First-principles data

According to PBEsol+DMFT, FeCo2Pt5 (space group Imma) has a largest lasting moment of a d shell in the paramagnet of 2.807 μB and a largest instantaneous moment of a d shell of 2.971 μB. According to rigid-ion Morse (force field), rhombohedral Al4GeO14Si3 (space group R-3m, No. 166) has an elastic constant C44 of 163.8 GPa, a Poisson's ratio (Hill average) of 0.353, a longitudinal speed of sound in a polycrystal of 9.184 km/s, a transverse speed of sound in a polycrystal of 4.376 km/s and an elastic Debye temperature of 706.9 K. At the HSE06 level, rhombohedral Al3Cu3Ni (space group R3m, No. 160) shows a density of states within about 0.2 eV of the Fermi level of 0.273 states/eV per atom. According to r2SCAN, orthorhombic Al5SiSr4 (space group Amm2, No. 38) has a formation energy of -0.32 eV/atom. At the PBEsol level, hexagonal Al3BCo6Y2 (space group P-6m2, No. 187) (-1% uniaxial strain along [0001]) shows a lattice constant a of 5.188 Å, a lattice constant c of 6.889 Å, a density of 6.445 g/cm³, a mean distance to the nearest neighbour of 2.314 Å, a shortest distance from B to its first shell of neighbours of 2.106 Å and a longest distance from B to its first shell of neighbours of 2.106 Å. According to rev-vdW-DF2, rhombohedral Pb5Se6 (space group R-3m, No. 166) has a calculated band gap of 0.00 eV. According to r2SCAN, rhombohedral F6IrZn (space group R-3, No. 148) has an elastic constant C44 of 39.66 GPa, a largest spin moment on one atom of 0.602 μB, a Poisson's ratio (Hill average) of 0.242, a longitudinal speed of sound in a polycrystal of 3.374 km/s, a transverse speed of sound in a polycrystal of 1.969 km/s and an elastic Debye temperature of 280.7 K. According to OFR2, tetragonal AlCo4GaTi2 (space group P4/mmm, No. 123) has a magnetic moment of 0.25 μB/atom. According to PBEsol, KClF6 (space group R-3m) has a lowest optical phonon at the zone centre (negative if imaginary) of -53.66 cm⁻¹. At the PBEsol level, tetragonal AlNaO4Si (space group I-4, No. 82) (remark: without LO-TO splitting) shows a highest zone-center phonon of 962 cm-1. At the r2SCAN level, rhombohedral Ga2GeMgO6 (space group R-3, No. 148) shows an onset of strong absorption (10 per μm) of 5.170 eV, a reflectance at 589 nm of 9.279 %, a refractive index at 589 nm of 1.876, an extinction coefficient at 589 nm of 0.000, a refractive index at 193 nm of 2.106 and an extinction coefficient at 193 nm of 0.319. According to AK13, Cu2HgSiS4 (space group I-42m) has an onset of strong absorption (10 per μm) of 1.883 eV, a reflectance at 589 nm of 23.67 %, a refractive index at 589 nm of 2.754, an extinction coefficient at 589 nm of 0.583, a refractive index at 193 nm of 2.236 and an extinction coefficient at 193 nm of 1.094. According to HSE06, tetragonal O7Sr3Zr2 (space group I4/mmm, No. 139) has a calculated smallest direct gap of 5.072 eV. According to PBEsol, IrF4 (space group Fdd2) (+1% biaxial strain in the (100) plane, other dimensions held) has a magnetic moment of 0.20 μB/atom. According to MACE-MPA-0+D3(BJ) (machine-learned potential), triclinic Hf4S2Se10TiZr (space group P1, No. 1) (+3% biaxial strain in the (001) plane, other dimensions held) has an energy relative to the unstrained cell of 11.15 meV/atom and a mean in-plane stress, positive in tension of 2.310 GPa. According to optB86b-vdW, monoclinic Co2FeNi2Pt5 (space group P2/m, No. 10) (remark: doubtful: it includes the strain energy of another functional's geometry) has a formation energy of -0.11 eV/atom. According to HSEsol, CaPdSn2 (space group Cmcm) has a volume of 23.9 Å³/atom. According to MACE-MPA-0 (machine-learned potential), tetragonal Au4Zr (space group I4/m, No. 87) (+2% biaxial strain in the (001) plane, other dimensions held) has an energy relative to the unstrained cell of 12.86 meV/atom and a mean in-plane stress, positive in tension of 5.213 GPa. At the DD-PBE0 level, FrNa2Ag3Sb2 (space group R-3m) shows a calculated smallest direct gap of 0.765 eV. At the B1WC level, orthorhombic CaCd3O4 (space group Cmmm, No. 65) shows a calculated smallest direct gap of 1.358 eV. At the HSE06 level, rhombohedral Mg2O6TaY (space group R3, No. 146) shows a calculated smallest direct gap of 6.194 eV. At the BEEF-vdW level, orthorhombic Co4Ge4Ta3 (space group Immm, No. 71) shows a density of states within about 0.4 eV of the Fermi level of 0.636 states/eV per atom. At the PBEsol+DMFT level, monoclinic Au6HfMn (space group C2/m, No. 12) (+3.6% uniaxial strain along [010], other dimensions held) shows a largest lasting moment of a d shell in the paramagnet of 3.926 μB and a largest instantaneous moment of a d shell of 4.000 μB. According to PBEsol, tetragonal silver indium diselenide (AgInSe2) (space group P42/m, No. 84) (+0.5% uniaxial strain along [100]) has a calculated smallest direct gap of 2.457 eV. Measurements on unstrained AgInSe2 (chalcopyrite, I-42d) find a band gap of 1.24 eV (300 K). According to PBEsol, orthorhombic Al6Ni3Pt2Ti (space group Amm2, No. 38) (+2.25% uniaxial strain along [100]) has an energy relative to the unstrained cell of 2.635 meV/atom and a uniaxial stress, positive in tension of 2.368 GPa. At the HSE06 level, tetragonal Cu4Sb4Sr (space group I4/m, No. 87) shows a volume of 23.1 Å³/atom. According to HSE06, cubic CrCu3Te4 (space group P-43m, No. 215) (remark: doubtful: it includes the strain energy of another functional's geometry) has a formation energy of -0.13 eV/atom. At the r2SCAN level, orthorhombic InY2Zn (space group Amm2, No. 38) shows a volume of 25.7 Å³/atom. At the PET-MAD-S 1.6+D3(BJ) (machine-learned potential) level, HfGeN2O (space group Cc) (-0.5% biaxial strain in the (001) plane) shows an energy relative to the unstrained cell of 0.393 meV/atom and a mean in-plane stress, positive in tension of -0.739 GPa. At the LDA level, monoclinic C2H7NS (space group Cc, No. 9) (at 4.5 GPa) shows a calculated smallest direct gap of 3.960 eV. According to r2SCAN, trigonal Ag2P4Sr3Zn2 (space group P-3m1, No. 164) (-1.2% biaxial strain in the (10-10) plane) has a volume of 21.9 Å³/atom. At the PBEsol level, L12 Co3V shows a volume of 10.5 Å³/atom. Measurements on Co3V (P6/mmm) find a volume of 11.21 Å³/atom (diffraction).